DFT results

CuAu-ordered GaAlN2 [P-4m2]; PET-OMAD-S (machine-learned potential); V/N 11 Å³ per atom
MgGeN2 [R-3m]; GGA-PBEsol; long-wavelength index of refraction (isotropic average) 2.495; birefringence Δn (ne − no) -0.206
zinc-blende ZnS, biaxial ε∥ = +0.8%, (001) plane; GGA-PBEsol; V/N 19 Å³ per atom; vs lab value: unstrained ZnS (F-43m): volume 19.84 Å³/atom (diffraction)
defect chalcopyrite CdGa2S4 [I-4]; LDA; CBM effective mass 0.20 m0; vs lab value: electron mass 0.19 m_e (single crystal, in the basal plane, 10 K, analysis of measured exciton spectra)
zinc-blende AlAs [F-43m], at 2 GPa; GFN1-xTB (tight binding); V/N 21 Å³ per atom; vs lab value: AlAs (F-43m) at ambient pressure: volume 22.67 Å³/atom (diffraction)
calcite CaCO3 [R-3c], +1.5% [0001] uniaxial strain; r²SCAN; calculated energy gap 5.7 eV
Ag3VSe4 [I-43m]; r²SCAN; density 6.750 g/cm^3; average nearest-neighbour interatomic distance 2.519 Å; unit cell dimension a 6.978 Å; mean distance d_avg of the 4 nearest atoms from the Ag site 2.864 Å
YCo2B2 [I4/mmm]; PET-OMAD-S (machine-learned potential); C44 104.5 GPa; ν_VRH 0.213; longitudinal wave velocity of the polycrystalline aggregate 6.645 km s⁻¹; speed of sound (shear waves, polycrystal) 4.011 km s⁻¹; Debye temperature from elastic constants 585.9 K
sphalerite-type CdSe, biaxial ε∥ = +2.4%, (001) plane; GW (G₀W₀@PBE); calculated minimum direct band gap 1.111 eV; vs lab value: unstrained CdSe (zincblende, F-43m): band gap 1.7 eV (300 K)
β-Li3Sb, -0.8% [110] uniaxial strain; PBE0@PBE; calculated energy gap 1.8 eV; vs lab value: unstrained Li3Sb (β, Fm-3m): band gap 1.25 eV
Li2RhAl [F-43m]; PET-OMAD-S (machine-learned potential); V/N 13 Å³ per atom; vs lab value: volume 13.57 Å³/atom (diffraction)
hcp Re, ε_biax = +2.4% in the (0001) plane, all other strains zero; GGA-PBEsol; lowest optical phonon frequency at Γ (imaginary shown as negative) 66.17 cm^-1; phonon-limited basal-plane resistivity at 300 K 23.98 micro-ohm cm; c-axis electron-phonon resistivity at 300 K 16.66 micro-ohm cm; λe-ph 0.936; mean free path of electrons at 300 K 3.440 nm; vs lab value: unstrained Re (P63/mmc): resistivity 17.5 μΩ cm (single crystal, in the basal plane, 275 K), electron–phonon coupling constant 0.46 (by McMillan's formula); unstrained Re (hcp, P63/mmc): resistivity 17.63 μΩ cm (single crystal, along c, 300 K)
hexagonal diamond Si; SCAN; V/N 20 Å³ per atom; vs lab value: Si (Fd-3m): volume 20.02 Å³/atom (diffraction)
TaVC2 [P-3m1]; GGA-PBEsol; mean density of states in a window of roughly ±0.2 eV centred on EF 0.561 states/eV per atom; mean Fermi speed 3.402 10⁵ m/s; G_VRH 181.6 GPa; Young's modulus E in the Hill approximation 453.6 GPa; C11 512.4 GPa; C12 124.0 GPa
ordered Ga0.5Al0.5As [P3m1], under 4 GPa; r²SCAN; calculated energy gap 1.4 eV
PbF2 [Fm-3m], under 10 GPa; PET-OMAD-S (machine-learned potential); V/N 15 Å³ per atom; vs lab value: PbF2 (Fm-3m) at ambient pressure: volume 17.46 Å³/atom (diffraction)
layered LiCoO2, under 3 GPa; PET-MAD-S 1.6 (machine-learned potential); V/N 8 Å³ per atom; vs lab value: LiCoO2 (R-3m) at ambient pressure: volume 8.06 Å³/atom (diffraction)
cubic V3Si; GGA-PBE; mean density of states in a window of roughly ±0.2 eV centred on EF 1.483 states/eV per atom
Nb2VB6 [R-3m]; MS2 (remark: doubtful: it includes the strain energy of another functional's geometry); mixing energy relative to NbB2 and VB2 in the P6/mmm structure 25.58 meV per atom
InAl3N2As2 [P-4m2]; PET-OMAD-S (machine-learned potential) (remark: without LO-TO splitting); highest phonon wavenumber at q = 0 (without LO–TO splitting) 594 cm^-1
AlGa2N2P [I-4m2]; SevenNet-0 (machine-learned potential); lowest optical phonon frequency at Γ (imaginary shown as negative) 103.4 cm^-1
NaNCO [R3m], +1% biaxial strain in the (0001) plane; LDA; CBM effective mass 0.64 m0
NaAg2 [Fd-3m]; r²SCAN; mean density of states in a window of roughly ±0.2 eV centred on EF 0.279 states/eV per atom; polarization-averaged intraband plasma energy 6.086 eV; ⟨ρλ⟩ (orientational average) 13.85 10⁻¹⁶ Ω m²
Ta2Si [I4/mcm], biaxial ε∥ = +1%, (110) plane; GGA-PBE; V/N 16 Å³ per atom